Calculated properties

Task: estimate the hybrid DFT (HSE06) result for the Hf_W defect in tungsten aluminum oxide WAlO4 in C2/m (site fraction 1/8).
Answer: calculated maximum gap around the Fermi energy 2.242 eV and calculated energy gap between occupied and unoccupied states 2.242 eV

Task: estimate the DFT (r2SCAN) result for zhangpeishanite (BaFCl).
Answer: atomic volume 23.3 Å^3/atom
When BaFCl (P4/nmm) is measured, the volume is 23.56 Å³/atom (diffraction).